First-principles data

## C$_{9}$H$_{11}$AlO$_{2}$Se in P$\bar{1}$
HSE06 results
theoretical least direct gap: 4.81 eV
theoretical band gap with spin-orbit coupling: 4.72 eV

## AgBr$_{2}$Cl$_{5}$ in P1
HSE06 results
theoretical least direct gap: 2.70 eV
theoretical band gap with spin-orbit coupling: 2.51 eV

## Rb$_{6}$MgCl$_{8}$ in Fm$\bar{3}$m
HSE06 results
theoretical least direct gap: 5.98 eV
theoretical band gap with spin-orbit coupling: 5.87 eV

## Rb$_{3}$In$_{3}$SnO$_{8}$ in R$\bar{3}$m
r²SCAN results
theoretical least direct gap: 2.91 eV
theoretical band gap with spin-orbit coupling: 2.80 eV

## C$_{10}$H$_{14}$ClMnN$_{5}$O$_{5}$ in P$\bar{1}$
HSE06 results
theoretical least direct gap: 2.57 eV

## Ca$_{2}$ZnMoO$_{6}$ in R3
HSE06 results
theoretical least direct gap: 3.89 eV
theoretical band gap with spin-orbit coupling: 3.87 eV

## aluminum sulfide (Al$_{2}$S$_{3}$) in Fddd
HSE06 results
theoretical least direct gap: 2.69 eV
theoretical band gap with spin-orbit coupling: 2.48 eV
experiment: Al2S3 (P61): band gap = 4.1 eV; Al2S3 (wurtzite): band gap = 4.1 eV (298 K)

## NaGaAs in C2/m
HSE06 results
theoretical least direct gap: 0.98 eV
theoretical band gap with spin-orbit coupling: 0.66 eV

## CsNa$_{2}$Cu$_{2}$Cl$_{6}$ in P$\bar{1}$
HSE06 results
theoretical least direct gap: 0.41 eV

## MoSb2O6 in P-1
r²SCAN results
theoretical least direct gap: 1.75 eV
theoretical band gap with spin-orbit coupling: 1.75 eV

## cubic Ca$_{3}$PCl$_{3}$
HSE06 results
theoretical least direct gap: 2.75 eV
theoretical band gap with spin-orbit coupling: 2.74 eV

## CaSc$_{2}$SiN$_{4}$ in Cmcm
r²SCAN results
theoretical least direct gap: 1.81 eV

## SrCu$_{2}$Se$_{2}$ in P$\bar{3}$m1
HSE06 results
theoretical least direct gap: 1.66 eV
theoretical band gap with spin-orbit coupling: 1.61 eV

## Cs$_{3}$KCd$_{2}$Cl$_{8}$ in P$\bar{3}$m1
r2SCAN+rVV10 results
theoretical least direct gap: 4.71 eV

## calcium zirconium selenide (CaZrSe$_{3}$) in Pnma
HSE06 results
theoretical least direct gap: 0.86 eV
theoretical band gap with spin-orbit coupling: 0.82 eV

## CuInHfS3 in P21/m
HSE06 results
theoretical least direct gap: 1.35 eV
theoretical band gap with spin-orbit coupling: 1.34 eV
theoretical least direct gap with spin-orbit coupling: 1.35 eV

## MgWO4 in P2/c
GW (G0W0 from r2SCAN) results
theoretical least direct gap: 5.30 eV
quasiparticle weight at valence top: 0.75
quasiparticle weight at conduction bottom: 0.80
theoretical band gap with spin-orbit coupling: 4.99 eV
theoretical least direct gap with spin-orbit coupling: 5.29 eV
experiment: optical gap = 4.17 eV (at an unstated temperature, by ultraviolet–visible spectroscopy, on a sample made by solid-state reaction), band gap = 4.06 eV (wolframite, direct, optical absorption)

## AgBS$_{2}$ in C2/c
HSE06 results
theoretical least direct gap: 2.77 eV
theoretical band gap with spin-orbit coupling: 2.39 eV

## BaZnF$_{6}$ in R$\bar{3}$m
HSE06 results
theoretical least direct gap: 1.93 eV

## Li$_{8}$Mn$_{2}$Fe$_{2}$O$_{11}$ in P1
r2SCAN+U results
theoretical least direct gap: 1.49 eV

## KGaH2 in Pnma
HSE06 results
theoretical least direct gap: 2.36 eV
theoretical band gap with spin-orbit coupling: 2.30 eV

## Ce$_{3}$Mn$_{2}$N$_{6}$ in I4/mmm
HSE06 results
theoretical least direct gap: 0.51 eV

## Tl$_{3}$NpS$_{3}$ in P2$_{1}$/m
HSE06 results
theoretical least direct gap: 0.80 eV

## K$_{2}$NaTlO$_{3}$ in P2$_{1}$/c
HSE06 results
theoretical least direct gap: 2.66 eV
theoretical band gap with spin-orbit coupling: 2.67 eV
theoretical least direct gap with spin-orbit coupling: 2.67 eV

## Bi$_{3}$O$_{4}$F in P2/c
GW (G0W0 from r2SCAN) results
theoretical least direct gap: 4.10 eV
quasiparticle weight at valence top: 0.77
quasiparticle weight at conduction bottom: 0.82
theoretical band gap with spin-orbit coupling: 3.69 eV
theoretical least direct gap with spin-orbit coupling: 3.93 eV

## hafnium molybdate (HfMo$_{2}$O$_{8}$) in P$\bar{3}$m1
HSE06 results
theoretical least direct gap: 4.87 eV
theoretical band gap with spin-orbit coupling: 4.73 eV
theoretical least direct gap with spin-orbit coupling: 4.79 eV

## trifluoroiodomethane (CIF$_{3}$) in Cmce
HSE06 results
theoretical least direct gap: 4.73 eV
theoretical band gap with spin-orbit coupling: 4.37 eV
theoretical least direct gap with spin-orbit coupling: 4.53 eV

## Rh$_{2}$(SeO$_{3}$)$_{3}$ in P6$_{3}$/m
r²SCAN results
theoretical least direct gap: 1.89 eV

## RbBaUSe$_{4}$ in I4mm
HSE06 results
theoretical least direct gap: 1.63 eV

## Cs$_{3}$CeAc$_{2}$O$_{6}$ in C2/m
HSE06 results
theoretical least direct gap: 1.71 eV

## Cs$_{3}$YF$_{6}$ in I4/mmm
GW (G0W0 from r2SCAN) results
theoretical least direct gap: 9.41 eV
quasiparticle weight at valence top: 0.80
quasiparticle weight at conduction bottom: 0.90
theoretical band gap with spin-orbit coupling: 9.34 eV
theoretical least direct gap with spin-orbit coupling: 9.38 eV

## TlEuMo2O8 in P4/nnc
HSE06 results
theoretical least direct gap: 2.94 eV